DFT results

Zr6CN5 (P-3m1, #164) by PET-OMat-S (machine-learned potential) → volume 12.3 Å³/atom
YMn2Ga2 (I4/mmm) by HSE (remark: not the ground state) → volume 19.8 Å³/atom
SeAsPO6F2 (P3, #143) by BEEF-vdW → volume 14.5 Å³/atom
NiCuTe (F-43m, #216), -1% (001) biaxial strain by GGA-PBEsol → volume 16.0 Å³/atom
strontium superoxide (C2/c, #15) by SevenNet-0 (machine-learned potential) (remark: doubtful: it relaxed to a cell whose proportions differ from the given one's by over 8%) → volume 13.2 Å³/atom
HgZnSeTe (R3m) by Stillinger-Weber (force field) → volume 27.7 Å³/atom
NbTaMo4 (Cmm2, #35) by SevenNet-l3i5 (machine-learned potential) → volume 16.6 Å³/atom
NaIn3As2Te2 (P-4m2) by PET-OMat-S (machine-learned potential) → volume 34.3 Å³/atom
CrFeSe2 (P-4m2) by r²SCAN+rVV10 (remark: not the ground state; doubtful) → volume 19.2 Å³/atom
Ca2SnS3 (P-3m1, #164) by GGA-PBEsol → volume 23.1 Å³/atom
ZrCo2As2 (I4/mmm, #139) by BLYP → volume 15.8 Å³/atom
WC-type HfS (P-6m2) by GGA-PBEsol → volume 16.6 Å³/atom
CdHgS2 (R3m, #160), external pressure of 4.5 GPa by GGA-PBEsol → volume 23.5 Å³/atom
CaSc2B2O7 (R32), at 2 GPa by GGA-PBEsol → volume 14.9 Å³/atom
Ti2IrAl5 (C222, #21) by PET-OMat-S (machine-learned potential) → volume 15.4 Å³/atom
chalcopyrite copper indium selenide (I-42d, #122) by r²SCAN+D3(BJ)-ATM → volume 24.3 Å³/atom [experiment: volume 24.29 Å³/atom (diffraction)]
2H-germanium, -2% [1-100] uniaxial strain by LDA → volume 22.5 Å³/atom [experiment: unstrained Ge (Fd-3m): volume 22.64 Å³/atom (298 K, diffraction)]
Mg3Cu3S4Te2 (P3m1, #156) by r²SCAN+SOC → volume 22.5 Å³/atom
cubic trilithium bismuthide by LDA → volume 17.7 Å³/atom
CaGaN (P4/nmm, #129) by LDA → volume 15.2 Å³/atom [experiment: volume 16.05 Å³/atom (diffraction)]
Mo3B4 (Immm, #71) by SevenNet-l3i5 (machine-learned potential) → volume 9.8 Å³/atom
Li2LaGaO4 (I-42m, #121) by GGA-PBEsol → volume 11.4 Å³/atom
Mg2CdZn2Se5 (I-4m2, #119) by r²SCAN → volume 25.3 Å³/atom
potassium azide (R-3m, #166) by PET-OMat-S (machine-learned potential) → volume 21.3 Å³/atom [experiment: KN3 (I4/mcm): volume 16.62 Å³/atom (diffraction)]
Ba2Ag3In (Cm, #8) by GGA-PBEsol → volume 27.6 Å³/atom
Cs2CaH2F2 (I4/mmm, #139) by optB88-vdW → volume 22.4 Å³/atom
MgLa2GeO6 (R-3, #148) by PET-OMat-S (machine-learned potential) → volume 12.1 Å³/atom
Sc2AlN (P63/mmc, #194) by MACE-MPA-0 (machine-learned potential) → volume 15.9 Å³/atom
MgZrO3 (R3c) by rigid-ion Morse (force field) → volume 11.7 Å³/atom
CrN (P-62m) by r²SCAN → volume 8.9 Å³/atom [experiment: CrN (Fm-3m): volume 8.92 Å³/atom (diffraction)]
cadmium diarsenide (I4122, #98) by r²SCAN → volume 25.4 Å³/atom
Rh3Ir (Pm-3m) by HISS → volume 13.5 Å³/atom